Simulation summary

Q: What does DFT (PBEsol) give for monoclinic ordered In$_{0.5}$Al$_{0.5}$P in Cm, monoclinic?
A: The formation enthalpy is -0.38 eV/atom.

Task: estimate the DFT (PBE) result for tetragonal Al$_3$Zn$_2$Ni$_5$ in P4/mmm, tetragonal.
Answer: DOS near E$_F$ (about ±0.4 eV) 0.487 states/eV per atom

Q: What does r2SCAN meta-GGA give for Sr substituting for La in LaHg2 in P6/mmm (under -3% of biaxial strain in the (0001) plane, 1 in 12)?
A: The ΔE$_{sub}$ is -0.03 eV.

Measurements on As2Se3 (C2/m) find a = 13.37, b = 3.73, c = 9.31 Å (powder, diffraction, on the paper's own axes).
Task: estimate the PBE+D3(BJ) result for monoclinic As$_2$Se$_3$ in C2/m, monoclinic.
Answer: cell length a 13.20 Å, b lattice parameter 3.746 Å and cell parameter along the c axis 9.259 Å

Task: estimate the RPBE result for the (11$\bar{2}$0) surface of rhombohedral GeTe (10.4 Å slab).
Answer: ionisation energy 4.40 eV

Task: estimate the DFT (PBEsol) result for Zr6CoInSb in P-62m.
Answer: DOS near E$_F$ (about ±0.4 eV) 0.984 states/eV per atom

Q: What does r2SCAN meta-GGA give for trigonal Al$_3$NiFe$_2$ in P$\bar{3}$m1, trigonal (remark: doubtful: it includes the strain energy of another functional's geometry)?
A: The formation enthalpy is -0.36 eV/atom.

Task: estimate the DFT-LDA result for monoclinic Pd$_3$PtGe$_2$Si$_2$ in Pm, monoclinic (remark: doubtful: it includes the strain energy of another functional's geometry).
Answer: formation enthalpy -0.56 eV/atom

Q: What does r2SCAN meta-GGA give for the (010) surface of orthorhombic AlNaK$_2$As$_2$ in Ibam, orthorhombic (22.7 Å slab)?
A: The CBM depth below vacuum is 0.85 eV.

Experimentally, In0.5Ga0.5P (alloy, F-43m) has a band gap of 1.9 eV (295 K).
Task: estimate the r2SCAN+D3(BJ) result for monoclinic ordered In$_{0.5}$Ga$_{0.5}$P in Cm, monoclinic.
Answer: calculated E$_g$ 0.82 eV

Task: estimate the DFT (PBEsol) result for a neutral Ga vacancy (next to 1 Ga and 3 Se) in a sheet of Ga2TeSe (36-atom cell).
Answer: thickness between the outermost atoms 5.088 Å, average outward relaxation of the first-neighbor shell around the defect -0.635 Å and largest host-atom relaxation distance 1.745 Å

Q: What does r2SCAN meta-GGA give for a Pb-on-K substitution in B1 KI (substituted fraction x = 1/16)?
A: The total spin magnetic moment of the cell is 0.996 μB and the max. atomic spin moment m$_s$ is 0.326 μB.

Task: estimate the DFT (PBE) result for the (001) surface of monoclinic Bi$_2$Ni in C2/m, monoclinic (21.8 Å slab).
Answer: E$_{surf}$ 0.24 J/m²

Task: estimate the SevenNet-0+D3(BJ) (machine-learned potential) result for Sn substituting for As in Al2PAs in R3m (under +1.2% of biaxial strain in the (0001) plane ({111} on the underlying cubic axes), 1 in 7).
Answer: ΔE$_{sub}$ 1.56 eV

Task: estimate the DFT (PBEsol) result for the (11$\bar{2}$0) surface of trigonal ordered Sc$_{0.5}$Ga$_{0.5}$N in P3m1, trigonal (6.7 Å slab).
Answer: E$_{surf}$ 1.46 J/m²

Q: What does vdW-DF-cx give for hexagonal ordered Sn$_{0.5}$Ge$_{0.5}$ in P6$_3$mc, hexagonal?
A: The DOS near E$_F$ (about ±0.4 eV) is 0.057 states/eV per atom.